Calculations on IrPTe (space group P213) with DFT-HSE06 yield a volume of 18.2 Å³/atom.

Calculations on Cs4GaAlSb2Te2 (space group C2) with DFT-r2SCAN yield a volume of 44.3 Å³/atom.

Calculations on Ba3AsN (space group Pnma) with r²SCAN+rVV10 yield a volume of 30.9 Å³/atom.

Calculations on Cu2MgHfO4 (space group C2/m) with r²SCAN+U yield a volume of 12.5 Å³/atom.

Calculations on calcium chromate(V) (Ca3Cr2O8) (space group C2/c) with DFT-HSE06 yield a volume of 12.6 Å³/atom.

Calculations on Th4N4S3 (space group Amm2) with DFT-r2SCAN yield a volume of 19.9 Å³/atom.

Calculations on Ba6HfTe4S6 (space group P-3) with r²SCAN+rVV10 yield a volume of 31.7 Å³/atom.

Calculations on Ca2ZnSb2 (space group Pm) with r²SCAN+rVV10 yield a volume of 27.3 Å³/atom.

With DFT-r2SCAN, we obtain for NaBa4Sc2B8O18ICl2 (space group P42nm) a volume of 14.6 Å³/atom.

Calculations on (NO)(PF6) (space group P213) with r²SCAN+rVV10 yield a volume of 12.1 Å³/atom.

Calculations on SrMgPF (space group P4/nmm) with DFT-HSE06 yield a volume of 19.9 Å³/atom.

Measurements on AgO (C2/c) find a volume of 13.33 Å³/atom (diffraction). With DFT-r2SCAN, we obtain for AgO (space group P42/mmc) a volume of 14.5 Å³/atom.

With DFT-r2SCAN, we obtain for KNaSrHgSbAs (space group Pmc21) a volume of 29.4 Å³/atom.

Calculations on NaAgGa2Te4 (space group I-42m) with r²SCAN+rVV10 yield a volume of 31.6 Å³/atom.

With r²SCAN+rVV10, we obtain for barium thiosilicate (Ba2SiS4) (space group Pnma) a volume of 25.9 Å³/atom.

Calculations on CdZnInOF5 (space group Pca21) with r²SCAN+rVV10 yield a volume of 12.1 Å³/atom.

Calculations on Zr2Ru3SiTe (space group R3m) with revTPSS yield a volume of 17.1 Å³/atom.

With DFT-r2SCAN, we obtain for KNaBa2Mg2Ga2Se8 (space group P-4) a volume of 28.4 Å³/atom.

Calculations on Ni3Pt3Rh4Ir2O18 (space group Pbam) with r²SCAN+U yield a volume of 10.9 Å³/atom.

Calculations on copper(II) tantalate (CuTa2O6) (space group Pbcn) with r²SCAN+U yield a volume of 11.3 Å³/atom.

Experimentally, In2S3 (R-3c) has a volume of 21.83 Å³/atom (diffraction). Calculations on indium(III) sulfide (In2S3) (space group P3112) with DFT-r2SCAN yield a volume of 23.2 Å³/atom.

With DFT-r2SCAN, we obtain for Cs2AlTi2BO8 (space group I-42d) a volume of 17.5 Å³/atom.

With DFT-r2SCAN, we obtain for rhombohedral GST124 a volume of 32.0 Å³/atom.

With DFT-r2SCAN, we obtain for ZnGa2N2 (space group R-3m) a volume of 11.7 Å³/atom.

Calculations on U2Mo (space group P6/mmm) with r²SCAN+rVV10 yield a volume of 17.8 Å³/atom.

Calculations on CoNiB (space group Fmmm) with DFT-r2SCAN yield a volume of 8.6 Å³/atom.

Calculations on (C2H6)(CH4)(HCl)2(PClF2) (space group P1) with r²SCAN+rVV10 yield a volume of 13.0 Å³/atom.

Calculations on Cs3TlCu4Ge4Se12 (space group P4cc) with DFT-HSE06 yield a volume of 31.6 Å³/atom.

Calculations on Ba4ScO4 (space group I4/m) with DFT-PBEsol yield a volume of 20.7 Å³/atom.

With r²SCAN+D4, we obtain for GeAs2Te4 (space group R-3m) a volume of 27.6 Å³/atom.

In experiments on ZrRuSi (P-62m), the volume is 15.78 Å³/atom (diffraction). Calculations on ZrRuSi (space group P-62m) with DFT-r2SCAN yield a volume of 15.9 Å³/atom.

Calculations on CuCdAuSiTe4 (space group P222) with HSE06+D3 yield a volume of 30.1 Å³/atom.